{"formula": "AlBN2", "sg": "Cm", "case": "(010) surface, d_slab = 6.7 Å", "xc": "PBE", "E_surf [J/m^2]": 1.95}
{"formula": "SrCu2Ge2", "sg": "I4/mmm", "xc": "PBEsol", "unit-cell edge length a [Å]": 4.219, "c-axis length [Å]": 10.18, "D_calc [g cm⁻³]": 6.600, "nearest-neighbor distance averaged over all atoms [Å]": 2.614, "minimum distance between any two atoms [Å]": 2.454, "experimental value": "a = 4.28, c = 10.31 Å"}
{"formula": "ScGaAl2O6", "sg": "Cm", "case": "neutral vacancy on the Al sublattice (site 1 of 2), 30-atom supercell, elemental reference states", "xc": "revPBE", "remark": "doubtful: it includes the strain energy of another functional's geometry", "E_form [eV]": 11.93}
{"formula": "CoNiGeSi", "sg": "P21", "case": "(100) surface, d_slab = 13.5 Å", "xc": "revPBE", "remark": "doubtful: it includes the strain energy of another functional's geometry", "E_surf [J/m^2]": 0.69}
{"formula": "SnCuO2", "sg": "P4mm", "case": "atomically thin sheet, 4-layer", "xc": "PBE+D3(BJ)", "remark": "doubtful", "cleaving energy [J/m^2]": 0.50}
{"formula": "TaMoSe3Te", "sg": "P3m1", "case": "N atom occupying a Se lattice site (site 1 of 3), 1/12 substitution", "xc": "r²SCAN+rVV10", "average DOS within approximately ±0.4 eV of the Fermi level [states/eV per atom]": 0.342}
{"formula": "lithium thiogallate", "sg": "Pna21", "case": "(100) surface, d_slab = 6.5 Å", "xc": "PBEsol", "CBM depth below vacuum [eV]": 3.52}
{"formula": "Mn2SSe", "sg": "R-3m", "case": "neutral vacancy on the Se sublattice, supercell of 28 atoms", "xc": "LAK", "calculated widest band gap in the vicinity of the Fermi level [eV]": 1.568, "calculated highest occupied to lowest unoccupied eigenvalue gap [eV]": 0.037}